Computed values

At the HISS level, TaW2Mo (Immm) (at 8 GPa) (remark: without LO-TO splitting) shows a highest Γ-point phonon frequency of 281 1/cm.
According to GGA-PBEsol, quartz-type GeO₂ (+1.6% uniaxial strain along [1-100]) (remark: without LO-TO splitting) has a highest Γ-point phonon frequency of 904 1/cm. Measurements on unstrained GeO2 (P3121) find a highest zone-centre phonon of 960 cm⁻¹ (Raman).